Ti (P6/mmm): theory against experiment

### Shear modulus
| source | value | notes |
|---|---|---|
| lab | 60 GPa | polycrystal, resonant ultrasound |
| PBE | 64.06 GPa | calculated |
| SevenNet-l3i5 (machine-learned potential) | 17.92 GPa | calculated |
| AM05 | 65.3 GPa | calculated |
| PET-OMat-S (machine-learned potential) | 62.95 GPa | calculated |
| PET-MAD-S 1.6 (machine-learned potential) | 55.94 GPa | calculated |
| LDA | 60.19 GPa | calculated |
| EAM (force field) | 32.28 GPa | calculated |
| PET-OMAD-S (machine-learned potential) | 51.66 GPa | calculated |
| MEAM (force field) | 34.86 GPa | calculated |
| PBEsol | 64.24 GPa | calculated |
| GFN1-xTB (tight binding) | 40.64 GPa | calculated |
| spline MEAM (force field) | 48.93 GPa | calculated |
| r2SCAN | 70.49 GPa | calculated |
| PW91 | 62.93 GPa | calculated |

### C12
| source | value | notes |
|---|---|---|
| lab | 90.2 GPa | 300 K, measured polycrystal stiffness |
| AM05 | 84.27 GPa | calculated |
| LDA | 97.95 GPa | calculated |
| PW91 | 89.5 GPa | calculated |
| EAM (force field) | 100.5 GPa | calculated |
| PET-OMAD-S (machine-learned potential) | 78.25 GPa | calculated |
| PBE | 81.56 GPa | calculated |
| PBEsol | 87.45 GPa | calculated |
| r2SCAN | 84 GPa | calculated |
| MEAM (force field) | 91.19 GPa | calculated |
| GFN1-xTB (tight binding) | 132.5 GPa | calculated |
| PET-OMat-S (machine-learned potential) | 85.95 GPa | calculated |
| PET-MAD-S 1.6 (machine-learned potential) | 78.44 GPa | calculated |

### C13
| source | value | notes |
|---|---|---|
| lab | 60.8 GPa | 300 K, measured polycrystal stiffness |
| MEAM (force field) | 62.69 GPa | calculated |
| PET-OMat-S (machine-learned potential) | 29.14 GPa | calculated |
| GFN1-xTB (tight binding) | 80.05 GPa | calculated |
| PET-OMAD-S (machine-learned potential) | 45.07 GPa | calculated |
| PW91 | 56.26 GPa | calculated |
| AM05 | 55.33 GPa | calculated |
| r2SCAN | 52.48 GPa | calculated |
| PBE | 51.54 GPa | calculated |
| LDA | 66.56 GPa | calculated |
| PET-MAD-S 1.6 (machine-learned potential) | 48.1 GPa | calculated |
| PBEsol | 58.3 GPa | calculated |
| EAM (force field) | 47.24 GPa | calculated |

### Thermal expansion at 300 K
| source | value | notes |
|---|---|---|
| lab | 8.36 10⁻⁶/K | polycrystal, 300 K, X-ray diffraction |
| PBEsol | 8.444 10⁻⁶/K | calculated |
| PET-OMAD-S (machine-learned potential) | 14.02 10⁻⁶/K | calculated |
| r2SCAN | 10.1 10⁻⁶/K | calculated |

### C33
| source | value | notes |
|---|---|---|
| lab | 228.4 GPa | 300 K, measured polycrystal stiffness |
| PBEsol | 259.8 GPa | calculated |
| PET-OMAD-S (machine-learned potential) | 197.4 GPa | calculated |
| PET-MAD-S 1.6 (machine-learned potential) | 225.7 GPa | calculated |
| LDA | 262.9 GPa | calculated |
| EAM (force field) | 214.7 GPa | calculated |
| PW91 | 256.9 GPa | calculated |
| AM05 | 261.3 GPa | calculated |
| PET-OMat-S (machine-learned potential) | 259.4 GPa | calculated |
| MEAM (force field) | 198.7 GPa | calculated |
| r2SCAN | 270.6 GPa | calculated |
| GFN1-xTB (tight binding) | 244.4 GPa | calculated |
| PBE | 248.4 GPa | calculated |

### Lattice constant c
| source | value | notes |
|---|---|---|
| lab | 2.813 Å | ω, hP2, metastable, decompressed |
| PBE | 2.831 Å | calculated |
| PBEsol | 2.799 Å | calculated |
| r2SCAN | 2.825 Å | calculated |
| LDA | 2.769 Å | calculated |